First-principles data

KO6ScZr2 in I-42m; GGA-PBEsol; calculated density: 4.769 g/cm3; average nearest-neighbor distance ⟨dNN⟩: 2.152 angstrom; a: 5.529 angstrom; c: 8.258 angstrom; ⟨dNN⟩ (Zr site, 6-fold coordination): 2.083 angstrom
O4TaV in Cmmm; r²SCAN (remark: doubtful: it includes the strain energy of another functional's geometry); formation enthalpy: -2.92 eV/atom
spinel cadmium chromium sulfide, under biaxial strain of +2.25% in the (001) plane, other dimensions fixed; GGA-PBE; largest on-site spin moment: 2.765 μ_B; total energy per atom referenced to zero strain: 10.54 meV per atom; average in-plane normal stress (+ tensile, − compressive): 3.655 GPa [experiment: unstrained CdCr2S4 (normal cubic spinel, Fd-3m): ordered moment 3 μB (single crystal, for Cr, 2 K, SQUID magnetometry)]
LaY in P-6m2, under biaxial strain of +3.6% in the (0001) plane, other dimensions fixed; GGA-PBEsol; average nearest-neighbor distance ⟨dNN⟩: 3.619 angstrom; shortest Y–neighbor distance in the first coordination shell: 3.619 angstrom; largest Y–ligand distance in the first coordination shell: 3.741 angstrom
CdSSeZn in P-6m2, with the lattice vectors of GeZnSSe; rev-vdW-DF2; calculated Eg^dir: 0.774 eV [experiment: Cd0.5Zn0.5S0.5Se0.5 (wurtzite, P63mc): band gap 2.45 eV (film, 300 K, optical transmission)]
O10Ti5V in Amm2, (001) plane strained biaxially by +1%; CHGNet 0.3.0 (machine-learned potential); cell volume per atom: 11.9 Å³ per atom
Ba2InTaO6 (barium indium tantalate) in P4/mmm, (110) plane strained biaxially by -1%; GGA-PBEsol; perpendicular strain ε⊥ along the (110) normal: 0.693 %
PtS3SeSn in Ima2; HSEsol; calculated band gap Eg: 1.30 eV
NbNi4 in I4/m; GGA-PBE; cell volume per atom: 12.2 Å³ per atom
In2MnO6Ti in P-6m2, -1% [11-20] uniaxial strain; MACE-MPA-0 (machine-learned potential); total energy per atom referenced to zero strain: 0.422 meV per atom; applied uniaxial stress (σ > 0 for tension): -1.076 GPa
Al2S3 in R3; GGA-PBE; calculated Eg^dir: 2.078 eV [experiment: Al2S3 (P61): band gap 4.1 eV]
Au2La3NaO6 in C2/m; revPBE; cell volume per atom: 20.5 Å³ per atom